Computed values

- zinc sulfide (P6_3mc), at 5 GPa: PBEsol (remark: without LO-TO splitting) highest optical phonon frequency at Γ 363 cm⁻¹; vs expt.: ZnS (F-43m) at ambient pressure: highest zone-centre phonon = 277 cm⁻¹ (Raman scattering at room temperature)
- 3R-WS2 (R3m), at 2 GPa: r2SCAN+D3(BJ) (remark: without LO-TO splitting) highest optical phonon frequency at Γ 442 cm⁻¹; vs expt.: WS2 (P63/mmc): highest zone-centre phonon = 438 cm⁻¹ (at 300 K, by infrared reflectance, on a pressed pellet)
- PbGe2S2Se (Cmc2_1), constrained to the PbSn2S2Se lattice: PBEsol (remark: without LO-TO splitting) highest optical phonon frequency at Γ 284 cm⁻¹
- W10MoNb (P-1): PET-MAD-S 1.6 (machine-learned potential) (remark: without LO-TO splitting) highest optical phonon frequency at Γ 238 cm⁻¹
- AlGa2PdPt2Ti3 (Amm2): PBEsol (remark: without LO-TO splitting) highest optical phonon frequency at Γ 343 cm⁻¹
- Al4InN2Sb3 (R3m): PET-OMat-S (machine-learned potential) (remark: without LO-TO splitting) highest optical phonon frequency at Γ 673 cm⁻¹
- Ga2Co2Sr (I4/mmm): HSE06 (remark: without LO-TO splitting) highest optical phonon frequency at Γ 298 cm⁻¹
- InAl4As4Bi (R3m): PBEsol (remark: without LO-TO splitting) highest optical phonon frequency at Γ 359 cm⁻¹
- CuPtLa2 (Amm2), -2.4% equibiaxial strain in (100): MACE-MPA-0 (machine-learned potential) (remark: without LO-TO splitting) highest optical phonon frequency at Γ 123 cm⁻¹
- delafossite ScCuO2 (R-3m), +0.5% biaxial strain in the (11-20) plane: optB88-vdW (remark: without LO-TO splitting) highest optical phonon frequency at Γ 664 cm⁻¹
- ZnCs2F4 (I4/mmm), constrained to the Fr2ZnF4 lattice: PBEsol (remark: without LO-TO splitting) highest optical phonon frequency at Γ 382 cm⁻¹
- lithium hexafluorozirconate (P-31m): PBEsol (remark: without LO-TO splitting) highest optical phonon frequency at Γ 571 cm⁻¹
- Sc4C2SbP (P-6m2): HSE06 (remark: without LO-TO splitting) highest optical phonon frequency at Γ 558 cm⁻¹
- AlScCs2Te4 (C2): r2SCAN+D3(BJ)-ATM (remark: without LO-TO splitting) highest optical phonon frequency at Γ 341 cm⁻¹
- PdGeS4 (P2/m), constrained to the PdGeSe4 lattice: rVV10 (remark: without LO-TO splitting) highest optical phonon frequency at Γ 301 cm⁻¹
- ordered Ba0.5Sr0.5PtO3 (Amm2): MACE-MPA-0 (machine-learned potential) (remark: without LO-TO splitting) highest optical phonon frequency at Γ 509 cm⁻¹
- L10 PdMn (P4/mmm): PBEsol (remark: not the ground state; without LO-TO splitting) highest optical phonon frequency at Γ 224 cm⁻¹
- BiPb2Sr (P4/mmm), -0.8% equibiaxial strain in (110): PET-OMat-S (machine-learned potential) (remark: without LO-TO splitting) highest optical phonon frequency at Γ 116 cm⁻¹
- tantalum phosphide (I4_1md), ε = -2.4% along [110], all other strain components zero: PET-MAD-S 1.6+D3(BJ) (machine-learned potential) (remark: without LO-TO splitting) highest optical phonon frequency at Γ 419 cm⁻¹; vs expt.: unstrained TaP (I41md): highest zone-centre phonon = 411 cm⁻¹ (single crystal, Raman at room temperature)
- SnTi2PbO6 (Amm2), +3.6% equibiaxial strain in (001): r2SCAN (remark: without LO-TO splitting) highest optical phonon frequency at Γ 839 cm⁻¹
- CuSrP (P6_3/mmc): optB88-vdW (remark: without LO-TO splitting) highest optical phonon frequency at Γ 265 cm⁻¹
- W3ZrB4 (Pmm2): PET-OMAD-S (machine-learned potential) (remark: without LO-TO splitting) highest optical phonon frequency at Γ 670 cm⁻¹
- ZnCu2SiS3Se (Cm): PBEsol (remark: without LO-TO splitting) highest optical phonon frequency at Γ 484 cm⁻¹
- Na3Ag3Sb2 (R-3m): r2SCAN (remark: without LO-TO splitting) highest optical phonon frequency at Γ 219 cm⁻¹